Compound, Space group, Case, experimental value, Functional, Remark, Result
rock-salt PbSe, Fm-3m, -, "smallest direct gap 0.29 eV (rocksalt, 300 K)", HSE12, -, computed lowest direct band-gap energy E_dir 0.930 eV
Cu1 Ru1, #141, -, -, r2SCAN+SOC, -, DOS near EF (about ±0.2 eV) 0.982 states/eV per atom; mean Fermi speed 3.273 10⁵ m/s
MgAgAs-type ScAuSn, -, at 8 GPa, -, HSEsol, -, computed lowest direct band-gap energy E_dir 1.919 eV
Au1 Cs5 O2 Te1, #123, -, -, DFT-LDA, doubtful, hole eff. mass (directional harmonic avg.) 1.590 m₀
Ba2P, Fm-3m, -, -, r²SCAN, -, conduction-electron mean free path at 300 K 5.583 nm
Al8 N1 P7, #115, -, -, GGA-PBEsol, doubtful, εs 11.3
Be4IrIn, F-43m, -, -, DFT-LDA, -, E_form -0.25 eV/atom
L10 MnRh, -, -, volume 13.75 Å³/atom (diffraction), DFT-LDA, -, volume per atom 12.9 Å^3/atom